When zinc-blende SiGe (F$\bar{4}$3m, no. 216) is calculated with DFT (LDA), the V/N is 20.9 Å^3/atom.
We ran DFT-PBEsol on tetragonal LiCuIn$_2$Te$_4$ (I$\bar{4}$, no. 82) and found that its V/N is 30.8 Å^3/atom.
In the lab, YNi (Pnma) shows a volume of 20.34 Å³/atom (diffraction). We ran DFT-PBEsol on FeB-type YNi and found that its V/N is 19.4 Å^3/atom.
In the lab, LiAg (Pm-3m) shows a volume of 15.90 Å³/atom (diffraction). We ran DFT-PBEsol on B2 LiAg and found that its V/N is 15.0 Å^3/atom.
We ran DFT-PBEsol on wurtzite GaSb (P63mc) and found that its V/N is 28.5 Å^3/atom.
When monoclinic La$_2$OS$_2$ (P2$_1$/c, no. 14) is calculated with DFT-PBEsol, the V/N is 21.9 Å^3/atom.
We ran PET-MAD-S 1.6+D3(BJ) (machine-learned potential) on triclinic InSe (P$\bar{1}$, no. 2) and found that its V/N is 26.9 Å^3/atom.
We ran PET-OMAD-S (machine-learned potential) on tetragonal SnSiGe$_2$ (P$\bar{4}$m2, no. 115) and found that its V/N is 24.6 Å^3/atom.
When tetragonal In$_4$Sb$_2$AsP (P$\bar{4}$2m, no. 111) is calculated with PET-OMAD-S (machine-learned potential), the V/N is 30.5 Å^3/atom.
When ZrAl3 (I4/mmm) is measured, the volume is 17.34 Å³/atom (diffraction). When D023 ZrAl$_3$ (I4/mmm, no. 139) is calculated with SevenNet-0 (machine-learned potential), the V/N is 17.5 Å^3/atom.
We ran PET-OMAD-S (machine-learned potential) on monoclinic In$_2$AlGa$_5$N$_2$As$_6$ (Cm, no. 8) and found that its V/N is 20.6 Å^3/atom.
We ran MACE-MPA-0 (machine-learned potential) on orthorhombic SnGeCSiO$_8$ (Imm2, no. 44) and found that its V/N is 12.8 Å^3/atom.